DFT results

Formula & Space group & Method & Computed bandgap energy [eV] & lab value \\
\hline
AlRbP$_{2}$O$_{6}$F$_{2}$ & P$\bar{3}$m1, No. 164 & r2SCAN meta-GGA & 5.55 & - \\
scheelite CrCaO$_{4}$ & - & r2SCAN meta-GGA & 2.45 & - \\
NiAc & Cmcm, No. 63 & r2SCAN meta-GGA & 0.00 & - \\
ZnCd$_{2}$Cl$_{6}$ & P$\bar{3}$1m, No. 162 & r²SCAN+D4 & 2.82 & - \\
Rb4HfO4 & P-1 & HSE06 hybrid DFT & 4.09 & - \\
HfSrS$_{2}$ & P6$_{3}$/mmc, No. 194 & HSE06 hybrid DFT & 0.07 & - \\
sulvanite-type TaCu$_{3}$Te$_{4}$ & - & HSE06 hybrid DFT & 1.72 & - \\
MgCu$_{2}$GeTe$_{4}$ & I$\bar{4}$, No. 82 & HSE06 hybrid DFT & 0.66 & - \\
NO$_{6}$Cl & C2/c, No. 15 & r2SCAN meta-GGA & 2.30 & - \\
SrTl$_{2}$XeS$_{2}$ & P$\bar{3}$m1, No. 164 & HSE06 hybrid DFT & 2.43 & - \\
Cu$_{4}$I$_{3}$Cl & P$\bar{4}$3m, No. 215 & r²SCAN+rVV10 & 1.33 & - \\
calcite-type ZnCO$_{3}$ & - & HSE06 hybrid DFT & 5.83 & - \\
SnLiBr$_{3}$ & R3c, No. 161 & DD-RSH-CAM with spin-orbit coupling & 4.45 & - \\
CsGeI$_{3}$ & R3m, No. 160 & DD-r²SCANH with spin-orbit coupling & 1.18 & band gap = 1.6 eV \\
TaAuS$_{2}$ & P$\bar{6}$m2, No. 187 & GGA-PBE & 0.00 & - \\
pyrochlore La2Hf2O7 & Fd-3m & HSE06 hybrid DFT & 5.98 & La2Hf2O7 (Fd-3m): band gap = 5.6 eV (film, photoconductivity) \\
Zr5Pt3 & P63/mcm & r2SCAN meta-GGA & 0.00 & band gap = 0 eV (a metal, no gap) \\
La$_{2}$CaS$_{3}$F$_{2}$ & P4/nmm, No. 129 & HSE06 hybrid DFT & 2.23 & - \\
PbAu$_{2}$U & I4/mmm, No. 139 & r2SCAN meta-GGA & 0.00 & - \\
BaCl2·H2O & Pnma & GW (G₀W₀@r²SCAN) & 8.23 & - \\
orthorhombic SrSnO3 & Pnma & an optimally tuned hybrid with spin-orbit coupling & 4.28 & band gap = 3.9 eV (powder, 295 K, UV-Vis-NIR reflectance) \\
NaLiIBr & P3m1 & HSE06 hybrid DFT & 5.03 & - \\
Zn$_{2}$P$_{2}$S$_{6}$ & C2/m, No. 12 & HSE06 hybrid DFT & 3.11 & optical gap = 3.3 eV (taking the gap as direct, at room temperature, from a Tauc plot of absorption, on a single crystal) \\
GaAgGeS$_{4}$ & I$\bar{4}$, No. 82 & HSE06 hybrid DFT & 3.11 & GaAgGeS4 (Fdd2): band gap = 2.95 eV \\
B3 BeTe & - & HSE06 hybrid DFT & 2.67 & band gap = 2.7 eV (zincblende) \\
MgCsCl$_{3}$ & P6$_{3}$/mmc, No. 194 & TASK & 8.65 & band gap = 8.5 eV \\
SnYLi & F$\bar{4}$3m, No. 216 & GGA-PBE & 0.73 & - \\
Al$_{2}$Mg$_{2}$BaN$_{4}$ & Cm, No. 8 & HSE06 hybrid DFT & 3.34 & - \\
4H-PbI$_{2}$ & - & DD-RSH-CAM with spin-orbit coupling & 2.59 & PbI2 (P63mc): band gap = 2.44 eV (nanostructure, 27 nm, band-edge photoluminescence peak wavelength) \\
Be$_{2}$Cu$_{2}$Rh & P2/m, No. 10 & r2SCAN meta-GGA & 0.00 & - \\
CdClF & P4/nmm, No. 129 & r²SCAN+rVV10 & 3.00 & - \\
AlSc$_{3}$O$_{6}$ & R$\bar{3}$, No. 148 & PBE0 & 7.08 & - \\